DFT results

Q: What does DFT-r2SCAN give for Sc2WN4 [Fddd]?
A: The volume is 12.9 A^3/atom.

When Al2GaN3 (alloy, P63mc) is measured, the band gap is 4.87 eV (film, optical transmittance and reflectance).
Task: estimate the DD-PBE0 result for Al2GaN3 [Imm2] (at 10 GPa).
Answer: computed minimum direct band gap 5.175 eV

Q: What does DFT-PBEsol give for SnGaPdLa [R3m]?
A: The elastic constant C13 is 57.29 GPa, the elastic constant C33 is 95.38 GPa, the elastic constant C44 is 50.09 GPa, the ħω_p (directional average) is 4.071 eV, the basal-plane Drude plasma energy ħω_p is 4.335 eV and the intraband plasma frequency ω_p (E ∥ c) is 3.485 eV.

Q: What does DFT-PBEsol give for PdPtCo2Si2 [P4mm] (+2.25% uniaxial strain along [110]) (remark: without LO-TO splitting)?
A: The highest-frequency Γ mode without LO–TO splitting is 433 1/cm.

Task: estimate the DFT-HSE06 result for ZrSi2CGe2 [Imm2] (+3% biaxial strain in the (100) plane).
Answer: computed band gap 0.00 eV

Q: What does HSE12s give for La3NiO [Pm-3m] (remark: without LO-TO splitting)?
A: The highest-frequency Γ mode without LO–TO splitting is 393 1/cm.

Task: estimate the DFT-HSE06 result for Sc2SiO5 [Cmc21] (remark: without LO-TO splitting).
Answer: highest-frequency Γ mode without LO–TO splitting 1032 1/cm

Q: What does DFT-PBEsol give for VTe2 [P-3m1] (on the lattice of SnTe2)?
A: The DOS near E_F (about ±0.2 eV) is 1.805 states/eV per atom, the mean Fermi speed is 1.927 10⁵ m/s, the near-E_F spin polarization is 68.16 % and the maximum site-projected spin moment is 1.918 μB.

Q: What does DFT-PBEsol give for La3As2S [P-3m1]?
A: The DOS near E_F (about ±0.2 eV) is 0.328 states/eV per atom, the Voigt–Reuss–Hill shear modulus is 43.64 GPa, the Young's modulus E in the Hill approximation is 110.0 GPa, the elastic constant C11 is 133.0 GPa, the elastic constant C12 is 41.25 GPa and the elastic constant C13 is 57.39 GPa.

Task: estimate the CAM-B3LYP result for In2GaAlAs4 [R3m].
Answer: computed minimum direct band gap 3.059 eV

Q: What does SG4 give for La3O4I [P4/mmm] (remark: doubtful)?
A: The hole effective mass m_h* harmonically averaged over directions is 2.182 mₑ.

Q: What does BEEF-vdW give for Cu3AuSc4 [P4/mmm] (remark: doubtful: it includes the strain energy of another functional's geometry)?
A: The enthalpy of formation is -0.39 eV atom⁻¹.